DFT results

| crystal | symmetry | case | lab value | theory | remark | result |
|---|---|---|---|---|---|---|
| Zn2Si3O8 | P4332 | - | - | r²SCAN with the gap of HSE06, with independent particles | - | max. principal optical refractive index extrapolated to zero photon energy 1.75; single-oscillator energy E$_0$ 13.5 eV |
| PSb$_2$Sn$_4$ | R$\bar{3}$m | - | - | r²SCAN+rVV10 | - | mean atomic volume 27.0 A^3/atom |
| defect chalcopyrite CdGa$_2$Se$_4$ | - | - | band gap = 2.43 eV (single crystal, photoelectric measurements) | HSE06 hybrid DFT | - | calculated E$_g$ 2.40 eV |
| InTcTi$_2$ | P4/mmm | - | - | r2SCAN meta-GGA | - | density ρ 7.62 g/cm³; decomposition energy ΔE$_d$ (compound minus competing phases) -13 meV per atom; crystal binding energy relative to isolated atoms 4.97 eV per atom; total density of states (TDOS) at E$_F$ 0.33 per eV per atom |
| corundum-type Ga$_2$O$_3$ | - | - | - | r²SCAN with independent particles and HSE06's gap, at 589 nm | - | Δn at 589 nm (for hν < direct E$_g$) 0.028; refractive index at 589 nm (for photon energies below the direct gap) 1.94 |
| CuMg2InSe4 | I-42m | - | - | r²SCAN+rVV10 | - | ⟨ħω_LO⟩ 32 meV |
| Ho2Sn2O7 | Fd-3m | - | - | r²SCANh | without LO-TO splitting | top zone-centre optical mode 771 cm-1 |
| NiSbTi | F$\bar{4}$3m | (110) face | - | r²SCAN+rVV10 | - | workfunction 4.41 eV |
| Nb$_3$O$_6$Zr | R$\bar{3}$ | gap: HSE06, wavelength: 589, thickness: 500 | - | r²SCAN with independent particles and HSE06's gap, where absorption reaches 1 per μm | by direct transitions alone, 0.25 eV above the indirect gap | photon energy at which the absorption coefficient reaches 1 μm⁻¹ 2.18 eV |
| In$_5$S$_6$Tl | P2$_1$/m | - | - | r²SCAN+rVV10 | - | shear modulus 20 GPa; modulus of elasticity 52 GPa |
| CuGaMg$_2$S$_4$ | I$\bar{4}$2m | - | - | DD-RSH-CAM with spin-orbit coupling | - | calculated lowest direct band-to-band transition energy minus band gap in DD-RSH-CAM 0.00 eV |
| Ag$_2$Se$_2$Sr | P$\bar{3}$m1 | (10$\bar{1}$1) face | - | r²SCAN+rVV10 | - | ionisation energy 4.62 eV |
| As$_2$CaZn$_2$ | P$\bar{3}$m1 | - | - | HSE06 hybrid DFT | - | formation energy per atom -0.78 eV per atom |
| L12 Mn3Sb | Pm-3m | - | - | r2SCAN meta-GGA | - | mean atomic volume 16.3 A^3/atom |
| Pt5Ge2 | C2/c | - | - | r2SCAN meta-GGA | - | minimum over directions of the r2SCAN phonon-limited resistivity ρ at room temperature 31.28 μΩ cm |
| NeP$_2$ | P$\bar{3}$m1 | - | - | G₀W₀@r²SCAN | - | onset energy of fast electron-initiated impact ionization (G0W0) 5.73 eV; calculated E$_g$ (G0W0, as used in the ionization rates) 3.20 eV; G0W0 onset energy for rapid impact ionization by hot holes 5.5 eV; G_0W_0 lifetime τ$_e$ at E − E$_{CBM}$ = 15 eV 0.64 fs |
| AgLi$_3$Mg$_8$ | C2/m | - | - | r2SCAN meta-GGA | - | formation energy per atom -0.09 eV per atom |
| Th2Ir6B | Fm-3m | - | - | r2SCAN meta-GGA | - | formation energy per atom -0.78 eV per atom |
| AsBa$_4$OSb | I4mm | - | - | r²SCAN+rVV10 | - | calculated E$_g$ 0.93 eV |
| ScAsO3 | Pnma | - | - | r2SCAN meta-GGA | - | mean atomic volume 11.9 A^3/atom |
| Cu$_2$PTi | I4$_1$/amd | - | - | r2SCAN meta-GGA | - | shear modulus 74 GPa; modulus of elasticity 194 GPa |
| monoclinic HfO$_2$ | P2$_1$/c | - | bulk modulus = 195 GPa (X-ray diffraction under pressure) | r²SCAN, Reuss's bound at 300 K | - | r2SCAN Reuss-averaged bulk modulus at room temperature 200.7 GPa |
| H$_8$K$_2$N$_4$Zn | P$\bar{1}$ | (110) face | - | r²SCAN+rVV10 | - | ionisation energy 3.82 eV |
| Hf$_2$Sb$_3$Sn | P2$_1$/m | - | - | r²SCAN+rVV10 | - | net magnetization 0.00 μ_B/atom |